Simulation summary

r2SCAN+rVV10 gives MnPa2O6 [Immm] a largest atomic moment of 4.37 μB, a magnetisation of 0.00 T and a lead of parallel spins over the best other order of -6 meV per magnetic atom. HSE06 predicts that TaCrEu2O6 [#225] has a largest atomic moment of 6.86 μB, a magnetisation of 1.05 T and a lead of parallel spins over the best other order of -20 meV per magnetic atom. r2SCAN predicts that Co9U4Ce2B4 [#191] (remark: the magnetic order is undecided) has a largest atomic moment of 1.42 μB, a magnetisation of 0.02 T and a size of the spin polarisation at Fermi level of 12 %. r2SCAN predicts that RuCoBa2O6 [#12] has a largest atomic moment of 2.78 μB and a magnetisation of 0.00 T. r2SCAN+U gives VP2O7 [#14] (remark: the magnetic order is undecided) a largest atomic moment of 0.82 μB, a magnetisation of 0.11 T and a lead of parallel spins over the best other order of 0.0 meV per magnetic atom. r2SCAN+U+rVV10 gives CaMn2O4 [Pbcm] a largest atomic moment of 3.29 μB, a magnetisation of 0.00 T and a lead of parallel spins over the best other order of -35 meV per magnetic atom. In experiments on CaMn2O4 (Pbcm), the ordered moment is 3.6 μB (orthorhombic, for Mn, 4.2 K). r2SCAN gives V2O5H3 [#8] a largest atomic moment of 1.10 μB, a magnetisation of 0.00 T and a lead of parallel spins over the best other order of -7 meV per magnetic atom. r2SCAN gives SnRu4MnV2 [#123] a largest atomic moment of 3.96 μB, a magnetisation of 0.00 T, a size of the spin polarisation at Fermi level of 0.0 % and a lead of parallel spins over the best other order of -36 meV per magnetic atom. r2SCAN+U gives Cr2CsF6 [#19] a largest atomic moment of 3.12 μB, a magnetisation of 0.00 T and a lead of parallel spins over the best other order of -2.4 meV per magnetic atom. r2SCAN+U gives Mn3Sr6O10 [#71] a largest atomic moment of 3.57 μB, a magnetisation of 0.00 T, a size of the spin polarisation at Fermi level of 0.0 % and a lead of parallel spins over the best other order of -109 meV per magnetic atom. PBE gives TiYSi [#129] a largest atomic moment of 0.26 μB, a magnetisation of 0.03 T, a size of the spin polarisation at Fermi level of 20 % and a lead of parallel spins over the best other order of 4 meV per magnetic atom. r2SCAN+U predicts that orthorhombic MoCaO3 has a largest atomic moment of 1.05 μB and a lead of parallel spins over the best other order of -39 meV per magnetic atom. r2SCAN+U gives Ca3Fe2O5Br2 [I4/mmm] a largest atomic moment of 3.76 μB, a magnetisation of 0.00 T and a lead of parallel spins over the best other order of -319 meV per magnetic atom. r2SCAN+U predicts that Mn2Na3O5 [#1] (remark: the magnetic order is undecided) has a largest atomic moment of 3.40 μB, a magnetisation of 0.78 T and a lead of parallel spins over the best other order of 0.1 meV per magnetic atom. PBE predicts that Rh4KO8 [#87] has a largest atomic moment of 0.26 μB, a magnetisation of 0.15 T, a size of the spin polarisation at Fermi level of 45 % and a lead of parallel spins over the best other order of 0.0 meV per magnetic atom. HSE06 gives Ni3Mg5Li2O10 [#2] a largest atomic moment of 1.68 μB and a magnetisation of 0.00 T. r2SCAN+rVV10 gives FeBa3Te2I4 [#84] a largest atomic moment of 3.33 μB, a magnetisation of 0.00 T and a lead of parallel spins over the best other order of -1 meV per magnetic atom. r2SCAN gives CaMnC [P42/mmc] a largest atomic moment of 2.96 μB, a magnetisation of 0.00 T, a size of the spin polarisation at Fermi level of 0.0 % and a lead of parallel spins over the best other order of -118 meV per magnetic atom. PBE gives MnBaSbF [#166] a largest atomic moment of 3.86 μB, a magnetisation of 0.00 T and a lead of parallel spins over the best other order of -309.3 meV per magnetic atom. As measured, MnBaSbF (tetragonal ZrCuSiAs-type, P4/nmm) has an ordered moment of 3.66 μB (for Mn, 4 K, neutron powder diffraction). r2SCAN+U predicts that HgVO3 [Pnma] has a largest atomic moment of 0.80 μB, a magnetisation of 0.00 T and a lead of parallel spins over the best other order of -8 meV per magnetic atom. r2SCAN+U predicts that W3Mg2Gd2O14 [#5] (remark: the magnetic order is undecided) has a largest atomic moment of 6.83 μB, a magnetisation of 0.63 T and a lead of parallel spins over the best other order of 0.0 meV per magnetic atom. r2SCAN predicts that MnCuO3 [#161] has a largest atomic moment of 2.75 μB, a magnetisation of 0.49 T, a size of the spin polarisation at Fermi level of 100 % and a lead of parallel spins over the best other order of 23 meV per magnetic atom. r2SCAN+U gives V2MnO5 [#2] a largest atomic moment of 4.07 μB, a magnetisation of 0.84 T and a lead of parallel spins over the best other order of 2 meV per magnetic atom. r2SCAN predicts that TiRuAs [Ima2] (remark: the magnetic order is undecided) has a largest atomic moment of 0.49 μB, a magnetisation of 0.08 T, a size of the spin polarisation at Fermi level of 1 % and a lead of parallel spins over the best other order of 2 meV per magnetic atom. r2SCAN gives MnTcSb [#8] a largest atomic moment of 3.90 μB, a magnetisation of 0.00 T, a size of the spin polarisation at Fermi level of 0.0 % and a lead of parallel spins over the best other order of -405.7 meV per magnetic atom. r2SCAN+U gives TcVF7 [#65] a largest atomic moment of 1.54 μB, a magnetisation of 0.00 T and a lead of parallel spins over the best other order of -49 meV per magnetic atom. r2SCAN gives CsCeCdSe3 [Cmcm] a largest atomic moment of 1.02 μB, a magnetisation of 0.00 T and a lead of parallel spins over the best other order of -1 meV per magnetic atom. PBE predicts that Fe2BaO4 [#162] has a largest atomic moment of 3.15 μB, a magnetisation of 0.00 T and a lead of parallel spins over the best other order of -672 meV per magnetic atom. In experiments on Fe2BaO4 (Cmc21), the ordered moment is 4.58 μB (for Fe). r2SCAN predicts that Ni4MnSc [#65] has a largest atomic moment of 3.42 μB, a magnetisation of 0.71 T, a size of the spin polarisation at Fermi level of 33 % and a lead of parallel spins over the best other order of 42 meV per magnetic atom. r2SCAN+U+rVV10 predicts that FeAgCl6 [#146] has a largest atomic moment of 4.05 μB, a magnetisation of 0.00 T and a lead of parallel spins over the best other order of -4 meV per magnetic atom. r2SCAN+rVV10 predicts that TcCrCl6 [#148] has a largest atomic moment of 2.99 μB, a magnetisation of 0.07 T, a size of the spin polarisation at Fermi level of 100 % and a lead of parallel spins over the best other order of -130 meV per magnetic atom.